Calculated properties

[DFT-PBEsol] orthorhombic ZnGeN₂, biaxially strained by -3% in the (001) plane: maximum distance from Ge to its first-shell neighbors = 1.858 Å
[PBE+D3] potassium lanthanum tin oxide (KLaSn₂O₆) [I-42m, No. 121], biaxially strained by -2.25% in the (001) plane: hole eff. mass (directional harmonic avg.) = 1.434 m₀
[SevenNet-l3i5 (machine-learned potential)] ordered W₀.₇₅Mo₀.₂₅Ge₀.₅Si₁.₅ [C2/m, No. 12]: average volume per atom = 14.1 Å³ per atom
[DFT-PBEsol] sodium silver chloride (NaAgCl₂) [R3m, No. 160] (remark: doubtful): hole eff. mass (directional harmonic avg.) = 1.013 m₀
[rev-vdW-DF2] rubidium cadmium hafnium selenide (Rb₂CdHfSe₄) [P-6m2, No. 187], biaxially strained by +1.5% in the (0001) plane: E(ε) − E(0) = 2.865 meV atom⁻¹, average in-plane stress (tensile positive) = 0.860 GPa
[optB86b-vdW] GeBi2Se2Te2 [I-4m2]: calculated band gap = 0.00 eV
[DFT-PBEsol] lithium copper oxide (LiCuO) [I4/mmm, No. 139]: calculated minimum direct band gap = 1.738 eV
[DFT (LDA)] GeCd₃Zn₂O₆ [P3m1, No. 156]: calculated band gap = 0.00 eV
[DFT-PBEsol] ordered Mg₀.₇₅Zn₀.₂₅Se [Cmmm, No. 65]: elastic Debye temperature θ_D = 350.4 K
[RPBE] yttrium manganese aluminum antimonide (Y₂Mn₂AlSb) [Amm2, No. 38]: magnetic moment per atom = 1.00 μ_B/atom
[SCAN] ScInN2 [Pmm2], -0.75% biaxial strain in the (001) plane (remark: doubtful): hole eff. mass (directional harmonic avg.) = 0.743 m₀
[HSE06@PBE] orthorhombic GeS, biaxially strained by -1.5% in the (100) plane, cell otherwise fixed: calculated band gap = 1.28 eV; vs measured: unstrained GeS (Pnma): band gap = 1.6 eV
[r2SCAN+D3(BJ)] beryllium chloride (BeCl₂) [P-3m1, No. 164]: isotropic shear modulus μ (Hill approximation) = 14.28 GPa, E_Hill = 37.77 GPa, energy difference ΔE with respect to the Ibam phase = 255.2 meV atom⁻¹, Poisson's ratio (Voigt–Reuss–Hill average) = 0.323
[DFT-PBE] ordered Sn₀.₂₅Ge₀.₇₅S [Pm, No. 6]: calculated minimum direct band gap = 1.199 eV; vs measured: Sn0.25Ge0.75S (Pnma): smallest direct gap = 1.43 eV (nanostructure, diffuse reflectance)
[PET-OMAD-S (machine-learned potential)] In2GaN3 [Cm]: formation energy from the elements = -0.17 eV per atom
[PW91] gallium aluminum arsenide (Ga₂AlAs₃) [Cm, No. 8], [100] axis strained uniaxially by -0.5%: conduction-band effective mass = 0.04 m₀
[PET-OMat-S (machine-learned potential)] manganese nickel fluoride (MnNiF₄) [Cmmm, No. 65], biaxially strained by +2% in the (001) plane, cell otherwise fixed: E(ε) − E(0) = 5.903 meV atom⁻¹, average in-plane stress (tensile positive) = 3.536 GPa
[PET-OMat-S+D3(BJ) (machine-learned potential)] WS2 [P63/mmc]: average volume per atom = 17.6 Å³ per atom; vs measured: volume = 17.68 Å³/atom (diffraction)
[PBE+D3(BJ)] TiZrS4 [P-3m1], +2.4% biaxial strain in the (0001) plane (remark: doubtful: the gap is so narrow that the bands may be crossed or inverted): calculated minimum direct band gap = 0.126 eV
[DFT (LDA)] cubic Li₃Sb, lattice parameters set to Li₃Bi values (remark: without LO-TO splitting): ω_max(Γ) = 321 1/cm
[LDA (VWN)] Rh-Co-Al compound Rh₄CoAl₃ [P3m1, No. 156]: magnetic moment per atom = 0.12 μ_B/atom
[DFT-PBE] ordered Hf₀.₂₅Zr₀.₂₅Ti₀.₅O₂ [Amm2, No. 38] (remark: doubtful): hole eff. mass (directional harmonic avg.) = 1.149 m₀
[SevenNet-l3i5 (machine-learned potential)] Ga3AlN2As2 [P-4m2] (remark: doubtful: it relaxed to a cell whose proportions differ from the given one's by over 8%): formation energy from the elements = -0.36 eV per atom
[MS2] Nb4P2O [P-6m2]: DOS near E_F (about ±0.2 eV) = 0.422 states/eV per atom
[DFT-PBEsol] barium chromium antimonide (BaCrSb₂) [I4/mmm, No. 139], under 6 GPa pressure: DOS near E_F (about ±0.2 eV) = 0.693 states/eV per atom, largest on-site spin moment = 2.955 μB
[DFT (LDA)] vanadium niobium carbide (VNbC₂) [P-6m2, No. 187], biaxially strained by -1% in the (0001) plane: DOS near E_F (about ±0.2 eV) = 0.519 states/eV per atom, average Fermi velocity = 4.015 10⁵ m/s
[CHGNet 0.3.0 (machine-learned potential)] Zr₂N₂O [P1, No. 1], [001] axis strained uniaxially by -1.5%: average volume per atom = 13.1 Å³ per atom
[DFT (LDA)] lithium hafnium oxide (Li₂HfO₃) [C2/m, No. 12]: average volume per atom = 10.1 Å³ per atom
[vdW-DF-cx] Sc2CH2 [I-4m2]: average volume per atom = 16.8 Å³ per atom
[DFT-PBE] ordered Mo₀.₂W₀.₈ [C2/m, No. 12]: DOS near E_F (about ±0.2 eV) = 0.489 states/eV per atom
[MACE-MPA-0 (machine-learned potential)] tantalum vanadium hydride (TaVH) [Cm, No. 8], biaxially strained by +0.5% in the (001) plane: E(ε) − E(0) = 0.384 meV atom⁻¹, average in-plane stress (tensile positive) = 1.069 GPa
[DFT-PBEsol] scandium rhodium carbide (ScRh₃C) [Pm-3m, No. 221] (remark: doubtful): formation energy from the elements = -0.54 eV per atom